Simulation summary

With DFT-PBEsol, we obtain for SiTe2 in I-42d, no. 122 (remark: doubtful: it relaxed to a cell whose proportions differ from the given one's by over 8%) a volume of 32 Å³/atom.

Calculations on MgAl4 in P-1 with PET-OMAD-S (machine-learned potential) (remark: doubtful) yield a volume of 17 Å³/atom.

Calculations on Re3Ni in P6_3/mmc, no. 194 with DFT-PBE yield a volume of 14 Å³/atom.

With SevenNet-0 (machine-learned potential), we obtain for orthorhombic PtSi a volume of 15 Å³/atom. Measurements on it find a volume of 14.95 Å³/atom (diffraction).

With DFT-PBEsol, we obtain for HfZrO4 in I4_1/a, no. 88 a volume of 11 Å³/atom.

With DFT-r2SCAN, we obtain for Sc3InAlN5 in Imm2, no. 44 a volume of 11 Å³/atom.

Calculations on CoIr2Si6 in Immm with DFT (LDA) yield a volume of 14 Å³/atom.

With rigid-ion Morse (force field), we obtain for TiSn3O8 in P3m1, no. 156 a volume of 27 Å³/atom.

With DFT-PBE, we obtain for CsCl-type TaMo a volume of 17 Å³/atom.

Calculations on Ge with RPBE yield a volume of 25 Å³/atom. In experiments on it, the volume is 22.63 Å³/atom (298 K, diffraction).

With WC, we obtain for D03 Fe3Ni a volume of 11 Å³/atom.

With MACE-MPA-0+D3(BJ) (machine-learned potential), we obtain for LaCuOS in P4/nmm, no. 129 a volume of 16 Å³/atom. Experiment gives LaCuOS (P4/nmm) a volume of 17.00 Å³/atom (diffraction).

With PBE+D3(BJ), we obtain for LaOI in P4/nmm, no. 129 a volume of 26 Å³/atom. Experimentally, LaOI (P4/nmm) has a volume of 26.12 Å³/atom (diffraction).

With PBE+D3(BJ), we obtain for In2GaSe3 in Cm, no. 8 a volume of 28 Å³/atom.

Calculations on Ru2FeSi in Fm-3m with DFT-PBE yield a volume of 13 Å³/atom.

Calculations on In6Ga4P6Sb3As in Pm, no. 6 with PET-MAD-S 1.6 (machine-learned potential) yield a volume of 26 Å³/atom.